crystal & space group & system & observed & method & result \\
\hline
Lu5Pb3 & P63/mcm & - & - & r2SCAN & volume 27.2 Å³ per atom \\
ZrNb3C4 & R-3m, No. 166 & - & - & r2SCAN, from the optical spectrum & plasma energy of the free electrons 5.58 eV \\
La2Zn2O5 & Pnma, No. 62 & gap: HSE06, wavelength: 589, thickness: 500 & - & r2SCAN with independent particles and HSE06's gap, at 589 nm & refractive index at 589 nm, if that lies below the direct gap 2.06; birefringence at 589 nm, if that lies below the direct gap 0.036 \\
calcite-type GaBO3 & R-3c, No. 167 & - & - & r2SCAN & lattice thermal conductivity along a at 300 K by the Boltzmann equation in r2SCAN 16.93 W/(m K); lattice thermal conductivity along b at 300 K by the Boltzmann equation in r2SCAN 16.93 W/(m K); lattice thermal conductivity along c at 300 K by the Boltzmann equation in r2SCAN 17.50 W/(m K); free path beyond which half of the heat is carried at 300 K by the Boltzmann equation in r2SCAN 38.7 nm; mean lattice thermal conductivity with one isotope of each element at 300 K by the Boltzmann equation in r2SCAN 17.46 W/(m K); share of the heat-carrying phonons' scattering that is by four-phonon collisions at 300 K by the Boltzmann equation in r2SCAN 2.9 % \\
defect chalcopyrite ZnIn2Se4 & - & (1 0 1) slab & - & r2SCAN & surface energy 0.55 J/m² \\
CdZn3O4 & P3m1 & - & CdZn3O4 (alloy, P63mc): band gap = 2.46 eV (film, near-band-edge luminescence) & HSE06 & theoretical band gap 1.70 eV \\
thortveitite (Sc2Si2O7) & C2/m, No. 12 & temperature: 300 & thermal conductivity = 9.3 W/(m K) (polycrystal, 295 K, steady-state thermoreflectance) & r2SCAN & lattice thermal conductivity in its best direction at 300 K by the Boltzmann equation in r2SCAN 10.73 W/(m K); mean lattice thermal conductivity with one isotope of each element at 300 K by the Boltzmann equation in r2SCAN 9.92 W/(m K); share of the heat-carrying phonons' scattering that is by four-phonon collisions at 300 K by the Boltzmann equation in r2SCAN 15.1 %; free path beyond which half of the heat is carried at 300 K by the Boltzmann equation in r2SCAN 43.9 nm; lattice thermal conductivity along a at 300 K by the Boltzmann equation in r2SCAN 9.95 W/(m K); lattice thermal conductivity along b at 300 K by the Boltzmann equation in r2SCAN 9.26 W/(m K) \\
MgCd2Te3 & Cc, No. 9 & - & - & r2SCAN+rVV10 & theoretical band gap 1.76 eV \\
AgMgInSe3 & Cm, No. 8 & - & - & strained cells' levels (r2SCAN, without spin-orbit coupling) & electrons' deformation potential 3.5 eV \\
Sc5CS4 & I4/m & (310) surface & - & r2SCAN & work function 2.76 eV \\
W5N6 & P63/mcm, No. 193 & (10-11) slab & - & r2SCAN & surface energy 2.07 J/m² \\
Al2GeTe & I-42d & - & - & r2SCAN+rVV10 & static permittivity 12.3 \\